Simulation summary

We ran r2SCAN+rVV10 on Co2IrBi (C2/m) and found that its volume is 17.4 Å³/atom.

We ran r2SCAN+U on NaMnFe3W2O12 (R3, No. 146) and found that its volume is 12.7 Å³/atom.

When Ag5SbPON (P2_1, No. 4) is calculated with r2SCAN+rVV10, the volume is 17.1 Å³/atom.

We ran r²SCAN on 1T-ZrS2 (P-3m1, No. 164) and found that its volume is 24.0 Å³/atom.

We ran r2SCAN+U on CoTeO4 (P2_1/c, No. 14) and found that its volume is 11.2 Å³/atom.

When BaCu3PSe5 (P6_3/mmc, No. 194) is calculated with r²SCAN, the volume is 25.0 Å³/atom.

We ran r2SCAN+rVV10 on ZnS (R3m, No. 160) (spin-unpolarized) and found that its volume is 17.5 Å³/atom. In the lab, ZnS (P63mc) shows a volume of 19.81 Å³/atom (diffraction).

We ran r²SCAN on Mn2Ni3Si3 (P2_1/m, No. 11) and found that its volume is 12.0 Å³/atom.